Simulation summary

[LDA] Cd3In2GaP3Se3 [Cm], at 1 GPa: computed minimum direct energy gap = 0.527 eV
[r²SCAN+D3(BJ)] InS (indium monosulfide) [Pnnm]: computed minimum direct energy gap = 2.052 eV [experiment: smallest direct gap 2.58 eV (orthorhombic, single crystal, 10 K, optical absorption)]
[HSE06] CuCsSe [Cmcm], +2.4% [100] uniaxial strain, lateral dimensions fixed: computed minimum direct energy gap = 2.713 eV, strain energy = 1.287 meV atom⁻¹, uniaxial stress (+ tensile, − compressive) = 0.448 GPa
[HSE06] CuNO3 (copper(I) nitrate) [R-3c]: computed minimum direct energy gap = 2.059 eV, hole effective mass mh* harmonically averaged over directions = 3.241 m_0
[PBEsol] ZnAl2Se4 (zinc aluminum selenide) [P-42m], +0.75% [110] uniaxial strain: computed minimum direct energy gap = 2.038 eV [experiment: unstrained ZnAl2Se4 (I-4): band gap 3.52 eV (13 K, optical energy gap)]
[evGW@r²SCAN] AlN [F-43m]: computed minimum direct energy gap = 6.777 eV [experiment: AlN (F-43m): smallest direct gap 5.93 eV (film, spectroscopic ellipsometry)]
[GW (G0W0 from HSE06)] InPS3Se [P1], -3% [001] uniaxial strain: computed minimum direct energy gap = 3.921 eV
[HSE06] RbSnAs [P3m1]: computed minimum direct energy gap = 0.720 eV, hole effective mass mh* harmonically averaged over directions = 0.309 m_0, VRH shear modulus G = 15.43 GPa, polycrystalline Young's modulus (Hill) = 38.93 GPa, elastic modulus C11 = 57.64 GPa, elastic modulus C12 = 14.41 GPa
[HSE06] Be2BaAs2 [I4/mmm], using the BaBe2P2 cell parameters: computed minimum direct energy gap = 0.585 eV
[SG4] AgAlS2 (silver aluminum sulfide) [P-4m2]: computed minimum direct energy gap = 1.488 eV [experiment: AgAlS2 (chalcopyrite, I-42d): band gap 3.13 eV]
[PBEsol] ZnPbRb2F6 [Fm-3m], using the Rb2CdZnF6 cell parameters: computed minimum direct energy gap = 4.614 eV
[SCAN0] Be3HgTe4 [P-43m]: computed minimum direct energy gap = 2.375 eV